crystal & symmetry & system & experiment & functional & remark & highest zone-center phonon [cm⁻¹] \\
\hline
LiPb2ReO6 & Fm-3m & - & - & GGA-PBE & without LO-TO splitting & 794 \\
cubic ClRb & #221 & +3% biaxial (111) strain at constant perpendicular cell length & ClRb (Fm-3m): highest zone-centre phonon = 118 cm⁻¹ (film, far-infrared transmission) & GGA-PBE & without LO-TO splitting & 79 \\
hcp Rh & P63/mmc & - & - & GGA-PBEsol & without LO-TO splitting & 255 \\
Fe2MnPd2Ni3 & Pmm2 & - & - & PET-OMat-S (machine-learned potential) & not the ground state; without LO-TO splitting & 254 \\
MgPbSSe & R3m & - & - & GGA-PBEsol & without LO-TO splitting & 232 \\
HfSnSi2O8 & I-4m2 & -2.4% biaxial strain in the (001) plane & - & GGA-PBE & without LO-TO splitting & 1007 \\
tetragonal rutile O2Sn & - & - & highest zone-centre phonon = 779.2 cm⁻¹ (rutile, powder, Raman) & LDA & without LO-TO splitting & 746 \\
tetragonal BaF4Pb & #129 & - & - & PET-MAD-S 1.6+D3(BJ) (machine-learned potential) & without LO-TO splitting & 426 \\
tetragonal Al2CuRh & #123 & constrained to the NiCuAl2 lattice & - & MACE-MPA-0 (machine-learned potential) & without LO-TO splitting & 375 \\
chalcopyrite AlCuTe2 & - & uniaxial strain ∥ [110]: +2.4% & - & GGA-PBEsol & without LO-TO splitting & 317 \\
hcp Cu & - & under biaxial strain of +1% in the (0001) plane & - & GGA-PBEsol & without LO-TO splitting & 256 \\
wurtzite MgS & - & - & MgS (Fm-3m): highest zone-centre phonon = 240 cm⁻¹ (infrared spectroscopy) & GGA-PBE & without LO-TO splitting & 328 \\
PtCuAl4 & P4/mmm & - & - & MACE-MPA-0 (machine-learned potential) & without LO-TO splitting & 335 \\
geikielite (MgO3Ti) & - & - & highest zone-centre phonon = 714 cm⁻¹ (powder, 293 K, Raman spectroscopy) & MACE-MPA-0 (machine-learned potential) & without LO-TO splitting & 698 \\
GaSe & - & 2D sheet & - & PET-OMAD-S (machine-learned potential) & without LO-TO splitting & 299 \\
antiperovskite Li3OF & Pm-3m & - & - & GGA-PBEsol & without LO-TO splitting & 759 \\
tetragonal SbSeTh & #129 & - & - & GGA-PBEsol & without LO-TO splitting & 175 \\
tetragonal Ge3Se3SnTe & #123 & - & - & MACE-MPA-0 (machine-learned potential) & without LO-TO splitting & 154 \\
monoclinic ordered Cd0.625Zn0.375Te & #8 & - & - & Stillinger-Weber (force field) & without LO-TO splitting & 261 \\
rhombohedral Co2PtRu2Si10 & #160 & - & - & MACE-MPA-0 (machine-learned potential) & without LO-TO splitting & 366 \\
γ-BrCu & - & - & highest zone-centre phonon = 135 cm⁻¹ (77 K, inelastic neutron scattering) & r²SCAN & without LO-TO splitting & 136 \\
ThAu2Al2 & P4/nmm & - & - & PET-OMat-S (machine-learned potential) & without LO-TO splitting & 332 \\
1T-Se2Sn & #164 & uniaxial strain ∥ [1-100]: -2% & - & rev-vdW-DF2 & without LO-TO splitting & 233 \\
trigonal Al2GaP3 & #156 & under biaxial strain of -2.4% in the (0001) plane & - & LDA & without LO-TO splitting & 463 \\
zinc-blende SeZn & #216 & under biaxial strain of +2% in the (111) plane & unstrained SeZn (zincblende, F-43m): highest zone-centre phonon = 207 cm⁻¹ (Raman scattering) & GGA-PBE & without LO-TO splitting & 192 \\
cubic In2Pt & #225 & under biaxial strain of -1% in the (001) plane & - & GGA-PBEsol & without LO-TO splitting & 144 \\
L12 Ag3Au & #221 & - & - & GGA-PBE & without LO-TO splitting & 154 \\
trigonal ordered WS1.75Se0.25 & #156 & - & - & PBE+D3(BJ) & without LO-TO splitting & 435 \\
B20 CoSi & #198 & under biaxial strain of +2.4% in the (111) plane & unstrained CoSi (P213): highest zone-centre phonon = 420 cm⁻¹ (single crystal, infrared reflectivity) & GFN1-xTB (tight binding) & without LO-TO splitting & 401 \\
rock-salt CaTe & #225 & uniaxial strain ∥ [001]: -2% & - & GGA-PBEsol & without LO-TO splitting & 187 \\
cubic NiPtSi & #216 & - & - & LDA & without LO-TO splitting & 291 \\
hexagonal Ti2Zr & #191 & under biaxial strain of +0.5% in the (0001) plane & - & EAM (force field) & without LO-TO splitting & 267 \\